Computed values

## ScAl$_{2}$ (space group P6/mmm)
MACE-MPA-0 (machine-learned potential) results
atomic volume: 18 Å^3/atom

## Sb3InSe2S2Te2 (space group Cm)
DFT-LDA results
remark: doubtful: it includes the strain energy of another functional's geometry
ΔH$_{f}$: -0.3 eV per atom

## In$_{7}$P$_{6}$As (space group R3m)
PET-MAD-S 1.6 (machine-learned potential) results
atomic volume: 26 Å^3/atom

## VHf$_{2}$NbC$_{4}$ (space group Cmmm), lattice fixed to that of VTa$_{2}$NbC$_{4}$
r2SCAN meta-GGA results
mean nearest-neighbor separation: 2.182 Å
mean Hf-site bond distance (CN = 6): 2.201 Å

## fcc Cu, ε$_{biax}$ = +1% in the (110) plane
PET-OMat-S (machine-learned potential) results
atomic volume: 12 Å^3/atom
observed: unstrained Cu (Fm-3m): volume 11.50 Å³/atom (diffraction)

## HfCd (space group P4/nmm)
SevenNet-0 (machine-learned potential) results
atomic volume: 22 Å^3/atom

## BaSiF$_{6}$ (space group R$\bar{3}$m), +3% axial strain along [0001] at fixed cross-section
DFT-LDA results
strain energy: 5.099 meV/atom
stress along the uniaxial loading direction (positive for tension): 4.258 GPa

## TaZrMo$_{4}$ (space group F$\bar{4}$3m)
DFT (PBEsol) results
average DOS within approximately ±0.2 eV of the Fermi level: 0.672 states/eV per atom
Voigt–Reuss–Hill shear modulus: 63.27 GPa
polycrystalline Young's modulus (Hill): 173.7 GPa
elastic constant C$_{11}$: 296.5 GPa
elastic constant C$_{12}$: 191.7 GPa
elastic constant C$_{44}$: 71.77 GPa

## Rb2AuCl (space group P4/mmm)
BEEF-vdW results
calculated E$_{g}$^dir: 2.592 eV

## Cu$_{2}$In (space group P4/nmm)
r2SCAN+SOC results
atomic volume: 15 Å^3/atom

## CaRhGeSi$_{2}$ (space group I4mm), lattice fixed to that of SrRhGeSi$_{2}$
DFT (PBEsol) results
average DOS within approximately ±0.2 eV of the Fermi level: 0.376 states/eV per atom
directionally averaged bare plasma frequency: 4.195 eV
ħω_p,ab: 4.052 eV
Drude ħω_p (c-axis component): 4.468 eV
directionally averaged resistivity–mean free path product: 16.83 10⁻¹⁶ Ω m²
basal-plane resistivity scaling figure of merit (ρ$_{0λ}$): 17.90 10⁻¹⁶ Ω m²

## HfNbCN (space group R3m)
MACE-MPA-0 (machine-learned potential) results
atomic volume: 12 Å^3/atom